Simulation summary

1. ZrHgSe2 (R-3m): DFT-PBEsol heat of formation -0.97 eV atom⁻¹
2. In2Te5 (diindium pentatelluride) (C2/m), +2.25% [010] uniaxial strain: rVV10 atomic volume 35.8 Å3/atom; vs lab value: unstrained In2Te5 (C2/c): volume = 35.19 Å³/atom (diffraction)
3. Si3Ge2Sn (I-4m2): vdW-DF3-opt2 lowest zone-center optical phonon frequency (negative if imaginary) 50.44 cm^-1
4. Ge3SeTe2 (P3m1), -1.2% (0001) biaxial strain: DFT-r2SCAN calculated min. direct gap 0.870 eV